Relaxed structures from a DFT study of Pd on Ta's site in LiTaO3 (R3c)

They can include metastable forms and reference structures, such as a clean host or a free molecule. Learned potentials proposed many of the starting structures, and made any amorphous part.

A periodic cell (Li38O114PdTa37, charge -1), relaxed in r2SCAN:
190
Lattice="7.706 10.3812 4.6005 12.8434 -1.483 -4.6005 -5.1374 11.8642 -4.6005" pbc="T T T"
Li 7.711 10.384 -9.134
O 8.369 8.935 -7.506
O 6.122 10.531 -7.503
O 8.627 11.675 -7.508
Li 5.163 8.906 -6.86
Li 10.251 8.922 -6.857
Li 7.701 13.321 -6.853
Pd 7.707 10.38 -6.282
Ta 10.275 5.923 -6.188
Ta 2.563 10.382 -6.187
Ta 10.281 14.832 -6.188
O 12.202 3.012 -5.226
O 9.272 4.605 -5.223
O 6.784 5.725 -5.23
O 11.927 5.721 -5.231
O 4.498 7.462 -5.232
O 9.639 7.451 -5.224
O 1.561 9.056 -5.23
O 11.841 9.061 -5.229
O -0.924 10.174 -5.224
O 4.204 10.173 -5.225
O 1.924 11.915 -5.225
O 12.201 11.911 -5.23
O 4.136 13.508 -5.229
O 9.276 13.518 -5.226
O 6.783 14.621 -5.231
O 11.926 14.624 -5.224
O 9.633 16.367 -5.232
O 11.843 17.958 -5.223
O 6.745 9.081 -5.123
O 9.318 10.198 -5.129
O 7.059 11.867 -5.128
Li 10.277 2.963 -4.57
Li 2.572 7.416 -4.569
Li 7.727 7.42 -4.614
Li 12.841 7.414 -4.569
Li 5.136 11.841 -4.633
Li 0 11.862 -4.569
Li 10.26 11.878 -4.61
Li 7.708 16.309 -4.569
Li 12.844 16.313 -4.569
Ta 10.282 -0.009 -3.867
Ta 12.848 4.444 -3.889
Ta 7.704 4.461 -3.877
Ta -0.007 8.895 -3.887
Ta 5.161 8.898 -3.912
Ta 10.26 8.916 -3.913
Ta -2.579 13.344 -3.868
Ta 2.581 13.341 -3.876
Ta 7.695 13.325 -3.911
Ta 12.833 13.338 -3.877
Ta 10.274 17.801 -3.888
Ta 15.414 17.806 -3.867
Li 7.702 10.38 -3.506
O 8.62 -0.201 -2.925
O 5.781 1.53 -2.925
O 10.924 1.526 -2.919
O 3.568 3.122 -2.921
O 8.708 3.124 -2.928
O 13.846 3.121 -2.925
O 6.055 4.24 -2.928
O 11.194 4.243 -2.928
O 3.214 5.975 -2.928
O 8.344 5.978 -2.919
O 13.489 5.979 -2.929
O 1 7.575 -2.926
O 6.13 7.571 -2.908
O 11.277 7.579 -2.931
O -1.653 8.695 -2.925
O 3.493 8.689 -2.933
O 8.63 8.676 -2.918
O 13.768 8.694 -2.927
O 0.646 10.43 -2.929
O 5.767 10.431 -2.917
O 10.927 10.422 -2.91
O 16.061 10.428 -2.923
O -1.572 12.022 -2.917
O 3.574 12.031 -2.916
O 8.721 12.034 -2.919
O 13.849 12.023 -2.925
O 0.92 13.142 -2.93
O 11.2 13.135 -2.919
O 16.334 13.14 -2.924
O 6.062 13.152 -2.907
O -1.916 14.881 -2.926
O 3.213 14.882 -2.928
O 8.348 14.877 -2.933
O 13.49 14.879 -2.931
O 1.002 16.474 -2.922
O 6.135 16.475 -2.925
O 11.277 16.472 -2.926
O 16.412 16.464 -2.923
O 3.488 17.594 -2.922
O 8.627 17.592 -2.927
O 13.765 17.597 -2.917
O 10.924 19.33 -2.927
Li 7.703 1.484 -2.266
Li 0.001 5.927 -2.271
Li 5.139 5.928 -2.265
Li 10.268 5.942 -2.274
Li 15.414 5.934 -2.271
Li 2.581 10.379 -2.274
Li 12.844 10.382 -2.265
Li 0.003 14.829 -2.266
Li 5.133 14.828 -2.264
Li 10.268 14.818 -2.274
Li 15.41 14.825 -2.267
Li 7.701 19.278 -2.27
Ta 0 2.952 -1.583
Ta 5.138 2.961 -1.578
Ta 10.27 2.972 -1.589
Ta 2.58 7.425 -1.596
Ta 12.828 7.417 -1.596
Ta 17.992 7.418 -1.583
Ta 7.695 7.456 -1.583
Ta 10.243 11.83 -1.584
Ta 0.009 11.864 -1.588
Ta 5.181 11.851 -1.585
Ta 15.415 11.864 -1.578
Ta 2.566 16.313 -1.578
Ta 7.711 16.297 -1.595
Ta 12.84 16.303 -1.588
Ta 5.127 20.768 -1.583
O 1.924 0.052 -0.618
O 4.135 1.642 -0.615
O 1.644 2.758 -0.607
O 6.785 2.762 -0.624
O 4.493 4.498 -0.627
O 9.628 4.498 -0.626
O 1.569 6.096 -0.628
O 6.705 6.095 -0.626
O 11.838 6.091 -0.624
O 4.216 7.211 -0.622
O 9.345 7.208 -0.622
O 14.487 7.208 -0.629
O 1.927 8.949 -0.626
O 7.038 8.913 -0.554
O 12.199 8.944 -0.623
O 17.342 8.943 -0.608
O 4.14 10.549 -0.621
O 9.312 10.535 -0.552
O 14.411 10.54 -0.624
O 19.548 10.538 -0.615
O 1.651 11.66 -0.625
O 6.77 11.695 -0.553
O 11.919 11.656 -0.628
O 17.062 11.656 -0.616
O 4.498 13.393 -0.628
O 9.636 13.387 -0.624
O 14.767 13.394 -0.626
O 1.569 14.988 -0.624
O 6.708 14.989 -0.621
O 11.843 14.986 -0.624
O 4.218 16.107 -0.626
O 9.356 16.104 -0.625
O 1.926 17.846 -0.617
O 7.065 17.84 -0.629
O 4.137 19.444 -0.606
O 1.652 20.555 -0.616
Li 2.572 4.45 0.031
Li 7.704 4.453 0.03
Li 5.124 8.9 0.047
Li 10.28 8.883 0.047
Li 15.41 8.898 0.032
Li 2.577 13.346 0.029
Li 12.841 13.34 0.03
Li 7.717 13.356 0.047
Li 5.138 17.791 0.032
Ta 5.147 5.935 0.709
Ta 10.268 5.935 0.714
Ta 2.575 10.383 0.713
Ta 7.705 10.38 0.689
Ta 12.833 10.387 0.708
Ta 5.135 14.817 0.708
Ta 10.272 14.821 0.713
O 3.492 5.728 1.671
O 5.78 7.458 1.686
O 10.915 7.464 1.677
O 3.574 9.061 1.679
O 8.705 9.064 1.695
O 13.843 9.059 1.673
O 6.065 10.175 1.694
O 11.2 10.176 1.686
O 8.347 11.907 1.693
O 6.136 13.51 1.689
O 8.628 14.62 1.677
O 5.782 16.358 1.67
Li 7.706 7.418 2.34
Li 5.14 11.86 2.339
Li 10.27 11.861 2.339

A periodic cell (Li38O114PdTa37, charge +1, atomic moments summing to 1.7 μB), relaxed in r2SCAN with forces of up to 0.11 eV/Å left:
190
Lattice="7.706 10.3812 4.6005 12.8434 -1.483 -4.6005 -5.1374 11.8642 -4.6005" pbc="T T T"
Li 7.698 10.376 -9.149
O 8.399 8.951 -7.517
O 6.131 10.486 -7.52
O 8.6 11.658 -7.497
Li 5.077 8.894 -6.946
Li 7.741 13.377 -6.926
Li 10.271 8.922 -6.835
Pd 7.725 10.342 -6.287
Ta 10.281 5.928 -6.179
Ta 2.566 10.378 -6.184
Ta 10.277 14.831 -6.186
O 4.245 10.149 -5.251
O 12.193 3.008 -5.219
O 9.279 4.604 -5.22
O 6.8 5.709 -5.226
O 11.932 5.717 -5.227
O 9.644 7.448 -5.22
O 4.564 7.503 -5.238
O 6.855 9.003 -5.204
O 1.575 9.054 -5.214
O 11.848 9.065 -5.221
O -0.913 10.179 -5.221
O 9.397 10.189 -5.246
O 7.003 11.757 -5.171
O 1.932 11.902 -5.215
O 12.2 11.919 -5.216
O 4.126 13.494 -5.222
O 9.24 13.49 -5.245
O 6.787 14.544 -5.235
O 11.913 14.621 -5.219
O 9.619 16.349 -5.213
O 11.839 17.953 -5.222
Li 10.275 2.96 -4.576
Li 7.772 7.335 -4.558
Li 2.565 7.405 -4.574
Li 12.834 7.418 -4.561
Li 5.076 11.837 -4.562
Li 0.006 11.867 -4.565
Li 10.243 11.862 -4.605
Li 7.689 16.326 -4.582
Li 12.836 16.309 -4.578
Ta 10.285 -0.019 -3.866
Ta 7.709 4.435 -3.88
Ta 12.829 4.447 -3.873
Ta 0.003 8.917 -3.863
Ta 5.079 8.902 -3.857
Ta 10.248 8.934 -3.918
Ta -2.565 13.329 -3.873
Ta 2.567 13.349 -3.873
Ta 12.842 13.34 -3.876
Ta 10.263 17.795 -3.891
Ta 15.416 17.791 -3.886
Ta 7.754 13.403 -3.848
O 8.592 8.697 -2.963
O 5.815 10.442 -2.979
O 8.63 -0.212 -2.914
O 5.776 1.529 -2.915
O 10.948 1.489 -2.895
O 3.571 3.133 -2.917
O 8.723 3.104 -2.925
O 13.851 3.131 -2.927
O 6.063 4.234 -2.919
O 11.193 4.226 -2.91
O 3.212 6.004 -2.938
O 8.346 5.976 -2.93
O 13.473 5.983 -2.928
O 1.005 7.583 -2.914
O 6.128 7.589 -2.938
O 11.264 7.601 -2.926
O -1.641 8.7 -2.912
O 3.48 8.723 -2.907
O 13.769 8.696 -2.924
O 0.656 10.44 -2.916
O 10.917 10.444 -2.928
O 16.067 10.427 -2.918
O -1.56 12.021 -2.921
O 3.58 12.02 -2.932
O 8.703 12.021 -2.936
O 13.851 12.03 -2.917
O 0.918 13.146 -2.921
O 6.081 13.135 -2.945
O 16.344 13.132 -2.922
O 11.195 13.156 -2.918
O -1.936 14.869 -2.916
O 3.215 14.879 -2.917
O 8.389 14.886 -2.908
O 13.492 14.894 -2.928
O 1.006 16.48 -2.922
O 6.156 16.468 -2.934
O 11.288 16.495 -2.91
O 16.423 16.473 -2.925
O 3.492 17.593 -2.922
O 8.622 17.589 -2.916
O 13.783 17.621 -2.908
O 10.9 19.331 -2.935
Li 7.698 1.469 -2.264
Li -0.004 5.929 -2.266
Li 5.133 5.93 -2.273
Li 10.273 5.943 -2.276
Li 15.4 5.938 -2.267
Li 7.713 10.383 -2.277
Li 12.843 10.382 -2.271
Li -0.002 14.835 -2.265
Li 5.144 14.832 -2.275
Li 15.425 14.821 -2.27
Li 7.706 19.286 -2.263
Li 2.562 10.404 -2.239
Li 10.302 14.848 -2.237
Ta -0.007 2.958 -1.573
Ta 5.137 2.966 -1.574
Ta 10.256 2.95 -1.579
Ta 2.551 7.394 -1.558
Ta 7.701 7.417 -1.586
Ta 12.822 7.427 -1.594
Ta 17.988 7.406 -1.58
Ta 0.011 11.873 -1.569
Ta 5.148 11.872 -1.588
Ta 10.286 11.861 -1.582
Ta 15.425 11.853 -1.573
Ta 2.574 16.314 -1.579
Ta 7.697 16.346 -1.557
Ta 12.866 16.302 -1.592
Ta 5.144 20.771 -1.579
O 1.922 0.049 -0.619
O 4.123 1.646 -0.608
O 1.628 2.745 -0.594
O 6.785 2.756 -0.617
O 4.488 4.495 -0.619
O 9.643 4.475 -0.609
O 1.568 6.074 -0.615
O 6.692 6.097 -0.635
O 11.824 6.096 -0.632
O 4.213 7.211 -0.624
O 9.346 7.202 -0.629
O 14.478 7.197 -0.63
O 1.926 8.945 -0.618
O 17.35 8.93 -0.602
O 7.065 8.95 -0.631
O 12.195 8.955 -0.618
O 4.144 10.543 -0.638
O 9.274 10.547 -0.628
O 14.412 10.538 -0.616
O 19.542 10.532 -0.622
O 17.067 11.646 -0.603
O 1.66 11.663 -0.624
O 6.791 11.657 -0.632
O 11.925 11.664 -0.62
O 4.507 13.398 -0.641
O 9.642 13.407 -0.625
O 14.774 13.388 -0.62
O 1.565 14.999 -0.618
O 6.709 14.991 -0.629
O 11.845 15.019 -0.615
O 4.22 16.109 -0.622
O 9.349 16.116 -0.617
O 1.931 17.85 -0.606
O 7.05 17.857 -0.611
O 4.142 19.454 -0.603
O 1.658 20.55 -0.627
Li 2.563 4.43 0.044
Li 7.704 4.452 0.037
Li 5.142 8.9 0.034
Li 10.269 8.899 0.03
Li 15.411 8.885 0.029
Li 7.713 13.344 0.035
Li 2.578 13.352 0.037
Li 12.845 13.351 0.041
Li 5.133 17.802 0.046
Ta 5.135 5.932 0.719
Ta 10.28 5.938 0.724
Ta 2.576 10.378 0.725
Ta 7.709 10.382 0.72
Ta 12.845 10.381 0.721
Ta 5.145 14.833 0.721
Ta 10.266 14.831 0.728
O 3.487 5.722 1.686
O 5.784 7.462 1.676
O 10.921 7.463 1.683
O 3.579 9.059 1.679
O 8.716 9.059 1.675
O 13.847 9.06 1.691
O 6.062 10.172 1.677
O 11.198 10.178 1.684
O 8.352 11.915 1.676
O 6.145 13.505 1.675
O 8.629 14.625 1.689
O 5.791 16.363 1.671
Li 7.71 7.421 2.326
Li 5.146 11.859 2.337
Li 10.27 11.867 2.334

A periodic cell (Li38O114PdTa37, charge +3, atomic moments summing to 1.7 μB), relaxed in r2SCAN with forces of up to 0.13 eV/Å left:
190
Lattice="7.706 10.3812 4.6005 12.8434 -1.483 -4.6005 -5.1374 11.8642 -4.6005" pbc="T T T"
O 6.207 10.562 -7.57
O 8.582 11.866 -7.601
O 8.178 8.75 -7.065
Li 5.188 8.902 -6.983
Li 7.706 13.49 -6.952
Li 10.398 8.802 -6.81
Pd 7.77 10.586 -6.371
Ta 10.275 5.921 -6.203
Ta 2.6 10.338 -6.233
Ta 10.277 14.843 -6.205
O 7.308 8.703 -5.918
O 4.309 10.132 -5.288
O 9.239 13.517 -5.258
O 12.186 3.026 -5.227
O 9.27 4.612 -5.234
O 6.799 5.723 -5.241
O 11.929 5.724 -5.242
O 4.588 7.527 -5.24
O 9.694 7.477 -5.231
O 1.596 9.061 -5.213
O 11.768 9.103 -5.249
O -0.922 10.178 -5.234
O 9.34 10.434 -5.226
O 1.947 11.882 -5.241
O 6.96 11.893 -5.247
O 12.192 11.94 -5.239
O 4.12 13.492 -5.239
O 6.778 14.565 -5.243
O 11.907 14.624 -5.225
O 9.619 16.369 -5.231
O 11.832 17.949 -5.238
Li 10.267 2.976 -4.596
Li 2.517 7.365 -4.602
Li 12.852 7.419 -4.581
Li 0.017 11.838 -4.628
Li 5.072 11.844 -4.575
Li 7.685 16.337 -4.609
Li 12.745 16.284 -4.58
Li 7.826 7.316 -4.515
Li 10.316 12.001 -4.533
Ta 15.3 17.582 -4.066
Ta 10.282 0.04 -3.915
Ta 7.705 4.441 -3.897
Ta 12.805 4.466 -3.874
Ta 0.009 8.91 -3.885
Ta 2.537 13.288 -3.94
Ta -2.535 13.38 -3.925
Ta 7.752 13.41 -3.857
Ta 12.852 13.354 -3.885
Ta 10.269 17.768 -3.884
Ta 4.962 8.906 -3.817
Ta 10.315 8.858 -3.847
O 3.205 6.03 -2.957
O 8.345 5.995 -2.959
O 6.156 7.641 -3.02
O 8.602 8.726 -3.004
O 5.812 10.437 -3.03
O 3.564 12.006 -2.953
O 8.716 12.005 -2.98
O 0.887 13.132 -2.958
O 6.079 13.127 -2.96
O 3.235 14.835 -2.951
O 1.016 16.467 -2.98
O 6.152 16.47 -2.955
O 13.703 17.544 -3.012
O 8.654 -0.217 -2.928
O 5.772 1.531 -2.93
O 10.933 1.539 -2.932
O 3.569 3.143 -2.934
O 8.712 3.119 -2.933
O 13.851 3.162 -2.934
O 6.061 4.245 -2.926
O 11.183 4.245 -2.908
O 13.469 5.993 -2.924
O 0.998 7.585 -2.917
O 11.259 7.567 -2.899
O -1.647 8.677 -2.942
O 13.751 8.688 -2.931
O 3.414 8.77 -2.872
O 10.922 10.424 -2.935
O 16.052 10.426 -2.935
O 0.603 10.454 -2.93
O -1.672 12.029 -2.875
O 13.845 12.021 -2.933
O 11.194 13.138 -2.942
O 16.33 13.13 -2.948
O -1.912 14.911 -2.95
O 8.386 14.895 -2.918
O 13.496 14.873 -2.921
O 11.261 16.466 -2.914
O 16.393 16.487 -2.935
O 3.479 17.586 -2.936
O 8.618 17.608 -2.928
O 10.937 19.317 -2.939
Li 7.694 1.467 -2.312
Li -0.028 5.941 -2.291
Li 15.408 5.934 -2.275
Li 5.137 5.952 -2.299
Li 7.697 10.39 -2.299
Li 12.846 10.382 -2.274
Li 5.192 14.809 -2.303
Li 15.422 14.805 -2.257
Li -0.018 14.855 -2.285
Li 7.686 19.294 -2.281
Li 10.256 5.919 -2.243
Li 2.498 10.435 -2.197
Li 10.298 14.834 -2.241
Ta 2.604 16.192 -1.689
Ta -0.003 3.004 -1.61
Ta 5.135 2.985 -1.602
Ta 10.243 2.958 -1.585
Ta 7.696 7.438 -1.613
Ta 12.874 7.42 -1.559
Ta 17.975 7.405 -1.587
Ta -0.016 11.907 -1.591
Ta 5.136 11.868 -1.61
Ta 10.285 11.86 -1.585
Ta 15.403 11.862 -1.597
Ta 7.691 16.348 -1.581
Ta 12.867 16.319 -1.596
Ta 5.132 20.789 -1.578
Ta 2.519 7.373 -1.543
O 6.673 6.123 -0.683
O 7.056 8.957 -0.652
O 19.517 10.574 -0.685
O 6.779 11.649 -0.658
O 4.499 13.394 -0.668
O 1.557 14.974 -0.658
O 6.688 15.004 -0.659
O 1.851 17.769 -0.672
O 1.887 0.049 -0.597
O 4.132 1.636 -0.625
O 6.778 2.747 -0.637
O 1.643 2.77 -0.648
O 4.482 4.5 -0.636
O 9.626 4.488 -0.627
O 1.56 6.061 -0.608
O 11.833 6.105 -0.623
O 4.202 7.219 -0.642
O 9.334 7.208 -0.648
O 14.505 7.219 -0.619
O 1.909 8.933 -0.609
O 12.196 8.942 -0.614
O 17.364 8.928 -0.601
O 9.27 10.545 -0.642
O 14.408 10.543 -0.625
O 4.12 10.55 -0.649
O 1.614 11.643 -0.633
O 11.919 11.649 -0.627
O 17.055 11.665 -0.626
O 9.642 13.406 -0.643
O 14.771 13.399 -0.638
O 11.839 15.026 -0.627
O 4.201 16.12 -0.646
O 9.34 16.114 -0.633
O 7.057 17.866 -0.631
O 1.657 20.556 -0.596
O 4.107 19.499 -0.538
Li 7.679 4.467 -0.051
Li 2.557 4.444 0.039
Li 5.136 8.905 0.027
Li 10.263 8.903 0.026
Li 15.433 8.9 0.014
Li 2.57 13.333 0.034
Li 12.837 13.35 0.013
Li 7.697 13.358 0.004
Li 5.156 17.813 0.038
Ta 5.128 5.937 0.7
Ta 10.272 5.938 0.711
Ta 2.565 10.374 0.719
Ta 7.704 10.397 0.701
Ta 12.848 10.378 0.717
Ta 5.129 14.835 0.693
Ta 10.272 14.847 0.705
O 6.145 13.524 1.639
O 3.492 5.743 1.674
O 5.788 7.461 1.663
O 10.88 7.458 1.7
O 3.577 9.065 1.679
O 8.712 9.074 1.669
O 13.869 9.057 1.681
O 6.068 10.167 1.677
O 11.201 10.175 1.695
O 8.343 11.926 1.654
O 8.623 14.652 1.661
O 5.769 16.367 1.654
Li 7.708 7.424 2.142
Li 5.159 11.875 2.295
Li 10.263 11.89 2.276
Li 7.642 10.449 4.372

A periodic cell (Li38O114PdTa37, charge -2, atomic moments summing to 1 μB), relaxed in r2SCAN:
190
Lattice="7.706 10.3812 4.6005 12.8434 -1.483 -4.6005 -5.1374 11.8642 -4.6005" pbc="T T T"
Li 7.719 10.343 -9.078
O 8.479 8.857 -7.635
O 6.115 10.512 -7.529
O 8.636 11.681 -7.514
Li 10.246 8.918 -6.859
Li 5.189 8.905 -6.848
Li 7.7 13.293 -6.809
Pd 7.706 10.369 -6.279
Ta 10.271 5.922 -6.187
Ta 2.566 10.382 -6.186
Ta 10.273 14.829 -6.18
O 12.204 3.006 -5.219
O 9.273 4.603 -5.214
O 6.785 5.725 -5.222
O 11.923 5.716 -5.227
O 9.637 7.449 -5.222
O 4.489 7.459 -5.221
O 1.565 9.061 -5.224
O 11.849 9.054 -5.222
O -0.927 10.174 -5.22
O 4.2 10.174 -5.214
O 1.924 11.917 -5.223
O 12.196 11.906 -5.223
O 4.138 13.517 -5.221
O 9.269 13.531 -5.208
O 11.924 14.621 -5.221
O 6.784 14.682 -5.206
O 9.638 16.371 -5.227
O 11.843 17.96 -5.219
O 6.726 9.064 -5.1
O 9.332 10.193 -5.099
O 6.979 11.996 -5.054
Li 10.278 2.961 -4.56
Li 2.574 7.424 -4.555
Li 7.726 7.428 -4.61
Li 12.836 7.409 -4.56
Li -0.003 11.86 -4.565
Li 5.116 11.851 -4.596
Li 10.243 11.882 -4.602
Li 12.842 16.314 -4.565
Li 7.72 16.328 -4.546
Ta 10.291 -0.017 -3.854
Ta 12.853 4.443 -3.889
Ta 7.707 4.459 -3.868
Ta -0.012 8.885 -3.892
Ta 5.176 8.898 -3.909
Ta 10.256 8.935 -3.913
Ta -2.587 13.341 -3.86
Ta 2.577 13.341 -3.874
Ta 7.659 13.328 -3.896
Ta 12.833 13.337 -3.872
Ta 10.27 17.812 -3.887
Ta 15.436 17.779 -3.875
Li 7.7 10.403 -3.547
O 8.621 -0.197 -2.918
O 5.787 1.533 -2.922
O 10.929 1.525 -2.903
O 3.573 3.12 -2.919
O 8.71 3.126 -2.921
O 13.843 3.118 -2.917
O 6.055 4.242 -2.922
O 11.195 4.244 -2.93
O 3.217 5.972 -2.915
O 8.342 5.978 -2.912
O 13.494 5.975 -2.925
O 0.999 7.572 -2.921
O 6.119 7.567 -2.882
O 11.285 7.574 -2.925
O -1.65 8.686 -2.921
O 3.485 8.687 -2.921
O 8.627 8.673 -2.913
O 13.77 8.697 -2.92
O 0.645 10.426 -2.927
O 5.764 10.448 -2.913
O 10.936 10.42 -2.886
O 16.058 10.429 -2.914
O -1.565 12.023 -2.913
O 3.575 12.036 -2.911
O 8.722 12.046 -2.909
O 13.849 12.022 -2.92
O 0.921 13.142 -2.924
O 11.202 13.138 -2.911
O 16.329 13.143 -2.911
O -1.916 14.882 -2.918
O 3.218 14.879 -2.931
O 8.358 14.93 -2.914
O 13.488 14.875 -2.926
O 16.419 16.417 -2.93
O 0.999 16.457 -2.929
O 6.129 16.49 -2.906
O 11.277 16.48 -2.923
O 3.484 17.583 -2.93
O 8.63 17.615 -2.919
O 13.777 17.592 -2.905
O 10.931 19.335 -2.924
O 6.059 13.206 -2.818
Li 7.708 1.487 -2.262
Li 0.003 5.925 -2.263
Li 5.139 5.925 -2.252
Li 10.269 5.946 -2.273
Li 15.415 5.932 -2.263
Li 2.583 10.38 -2.271
Li 12.847 10.385 -2.253
Li -0.003 14.824 -2.262
Li 10.267 14.825 -2.27
Li 15.405 14.817 -2.256
Li 7.7 19.285 -2.262
Li 5.124 14.851 -2.233
Ta 0.005 2.947 -1.574
Ta 5.137 2.956 -1.573
Ta 10.284 2.976 -1.577
Ta 2.582 7.432 -1.595
Ta 12.821 7.418 -1.6
Ta 17.996 7.42 -1.574
Ta 7.692 7.459 -1.576
Ta 10.24 11.834 -1.578
Ta 0.006 11.858 -1.586
Ta 5.184 11.863 -1.571
Ta 15.421 11.865 -1.566
Ta 2.56 16.305 -1.578
Ta 7.722 16.287 -1.596
Ta 12.845 16.316 -1.588
Ta 5.119 20.75 -1.577
O 4.142 19.383 -0.667
O 1.929 0.042 -0.617
O 4.141 1.638 -0.618
O 1.655 2.76 -0.611
O 6.788 2.764 -0.623
O 4.491 4.497 -0.627
O 9.623 4.506 -0.629
O 1.569 6.096 -0.624
O 6.705 6.093 -0.617
O 11.839 6.089 -0.622
O 4.213 7.209 -0.613
O 9.346 7.213 -0.618
O 14.485 7.21 -0.627
O 1.922 8.949 -0.619
O 12.2 8.946 -0.618
O 17.336 8.947 -0.612
O 4.136 10.548 -0.613
O 14.41 10.54 -0.621
O 19.55 10.536 -0.608
O 1.65 11.661 -0.621
O 11.92 11.661 -0.616
O 17.063 11.66 -0.613
O 4.481 13.387 -0.595
O 9.634 13.394 -0.616
O 14.764 13.395 -0.619
O 1.566 14.976 -0.624
O 6.708 15 -0.599
O 11.844 14.99 -0.622
O 4.215 16.095 -0.625
O 9.361 16.115 -0.606
O 1.904 17.823 -0.646
O 7.07 17.85 -0.627
O 1.65 20.536 -0.623
O 7.035 8.915 -0.544
O 9.311 10.537 -0.545
O 6.769 11.695 -0.537
Li 2.575 4.451 0.039
Li 7.705 4.453 0.03
Li 15.408 8.901 0.035
Li 2.569 13.344 0.044
Li 12.841 13.345 0.033
Li 5.149 17.771 0.029
Li 5.121 8.899 0.055
Li 10.281 8.886 0.051
Li 7.717 13.359 0.056
Ta 5.147 5.93 0.715
Ta 10.268 5.937 0.718
Ta 2.578 10.382 0.719
Ta 7.705 10.379 0.7
Ta 12.83 10.39 0.715
Ta 5.133 14.814 0.721
Ta 10.277 14.825 0.719
O 3.492 5.726 1.675
O 5.777 7.456 1.686
O 10.924 7.472 1.663
O 3.574 9.057 1.68
O 8.705 9.059 1.697
O 13.844 9.061 1.676
O 6.062 10.175 1.702
O 11.201 10.172 1.689
O 8.352 11.906 1.702
O 6.138 13.507 1.697
O 8.63 14.617 1.682
O 5.788 16.35 1.68
Li 7.703 7.406 2.333
Li 10.276 11.856 2.345
Li 5.138 11.86 2.35
